Simulation summary

When ε-FeSi (P213) (+1% biaxial strain in the (111) plane) is calculated with TPSS, the strain energy is 3.423 meV/atom and the direction-averaged in-plane stress σip (positive for tension) is 5.120 GPa.
When BaSrMn₂O₆ (P6₃/mmc, No. 194) (+3% biaxial strain in the (0001) plane) is calculated with DFT-PBEsol (remark: not the ground state), the largest single-site spin moment (m_max) is 2.655 μ_B and the direction-averaged in-plane stress σip (positive for tension) is 7.464 GPa.
We ran DFT (r2SCAN) on Ba₂SrTi₃O₉ (Amm2, No. 38) (-2.25% uniaxial strain along [100]) and found that its calculated bandgap is 2.59 eV.
When SnC2O6 (C222) is calculated with DFT-PBE, the CBM effective mass is 0.64 m0.
As measured, TaB2 (AlB2-type hexagonal, P6/mmm) has a bulk modulus of 336.3 GPa (powder, equation of state from high-pressure X-ray diffraction). When TaB₂ (P6₃/mmc, No. 194) is calculated with MACE-MPA-0 (machine-learned potential), the K0 is 338 GPa.
We ran revPBE+D3 on Mg₆S₃Te₂Se (P31m, No. 157) (remark: doubtful) and found that its hole eff. mass (directional harmonic avg.) is 0.574 m0.
When AgInCl₄ (C2/m, No. 12) (+0.75% biaxial strain in the (100) plane) is calculated with PBE+D3(BJ) (remark: without LO-TO splitting), the maximum zone-center phonon frequency (no LO-TO splitting) is 278 cm⁻¹.
When tetragonal PbTiO₃ is calculated with hybrid DFT (HSE06), the calculated bandgap is 2.88 eV.